DFT results

r2SCAN meta-GGA gives Cu2ZrP2 (P-3m1) (remark: without LO-TO splitting) a highest phonon wavenumber at q = 0 (without LO–TO splitting) of 351 cm^-1.
DFT (PBEsol) predicts that MgCd$_2$PbSSe$_3$ (Pm, #6) (with the lattice vectors of MgCd$_2$HgSSe$_3$) (remark: without LO-TO splitting) has a highest phonon wavenumber at q = 0 (without LO–TO splitting) of 361 cm^-1.
PET-OMat-S (machine-learned potential) gives the magnesium cadmium zinc oxide Mg$_2$CdZn$_2$O$_5$ (R3m, #160) (remark: without LO-TO splitting) a highest phonon wavenumber at q = 0 (without LO–TO splitting) of 612 cm^-1.
DFT (PBEsol) gives Cd2STe (Pmn21) (at 1.5 GPa) (remark: without LO-TO splitting) a highest phonon wavenumber at q = 0 (without LO–TO splitting) of 281 cm^-1.
SevenNet-l3i5 (machine-learned potential) gives intermetallic Hf$_3$Ru$_2$Pd (P4/mmm, #123) (remark: without LO-TO splitting) a highest phonon wavenumber at q = 0 (without LO–TO splitting) of 153 cm^-1.
HSE12 gives intermetallic HfPdZn$_2$ (F$\bar{4}$3m, #216) (remark: without LO-TO splitting) a highest phonon wavenumber at q = 0 (without LO–TO splitting) of 184 cm^-1.
In experiments on Cu2O (Pn-3m), the highest zone-centre phonon is 605 cm⁻¹ (cuprite, single crystal, infrared reflectance with Kramers-Kronig transformation). HSE06 hybrid DFT gives Cu2O (Pn-3m) (remark: without LO-TO splitting) a highest phonon wavenumber at q = 0 (without LO–TO splitting) of 627 cm^-1.
PET-OMat-S (machine-learned potential) predicts that WMoRh2 (P4/mmm) (remark: without LO-TO splitting) has a highest phonon wavenumber at q = 0 (without LO–TO splitting) of 215 cm^-1.
r2SCAN meta-GGA gives Ba3SrTa2O9 (P-3m1) (remark: without LO-TO splitting) a highest phonon wavenumber at q = 0 (without LO–TO splitting) of 838 cm^-1.
DFT (PBEsol) gives Cd2HgZnTe4 (P3m1) (+4.5% shear strain between [0001] and [11-20]) (remark: without LO-TO splitting) a highest phonon wavenumber at q = 0 (without LO–TO splitting) of 178 cm^-1.
r2SCAN+rVV10 predicts that the zirconium niobium selenide ZrNbSe$_4$ (P2/m, #10) (remark: without LO-TO splitting) has a highest phonon wavenumber at q = 0 (without LO–TO splitting) of 282 cm^-1.
PET-OMAD-S (machine-learned potential) predicts that the silver bismuth sulfide Ag$_3$BiS$_4$ (I$\bar{4}$2m, #121) (remark: without LO-TO splitting) has a highest phonon wavenumber at q = 0 (without LO–TO splitting) of 252 cm^-1.
In the lab, unstrained CuGaS2 (chalcopyrite, I-42d) shows a highest zone-centre phonon of 372 cm⁻¹ (Raman spectroscopy). DFT (PBEsol) gives chalcopyrite copper gallium sulfide (biaxially strained by +1.5% in the (001) plane) (remark: without LO-TO splitting) a highest phonon wavenumber at q = 0 (without LO–TO splitting) of 349 cm^-1.
Experimentally, unstrained Al4C3 (R-3m) has a highest zone-centre phonon of 864.4 cm⁻¹ (powder, Raman). r2SCAN meta-GGA predicts that rhombohedral Al4C3 (R-3m) (+3.38% shear strain between [1-100] and [0001]) (remark: without LO-TO splitting) has a highest phonon wavenumber at q = 0 (without LO–TO splitting) of 883 cm^-1.
DFT (PBEsol) gives Cd2HfSnO6 (R3) (-1.5% biaxial strain in the (0001) plane) (remark: without LO-TO splitting) a highest phonon wavenumber at q = 0 (without LO–TO splitting) of 742 cm^-1.
DFT (PBEsol) predicts that In$_4$N$_2$PAs (P$\bar{4}$2m, #111) (remark: without LO-TO splitting) has a highest phonon wavenumber at q = 0 (without LO–TO splitting) of 441 cm^-1.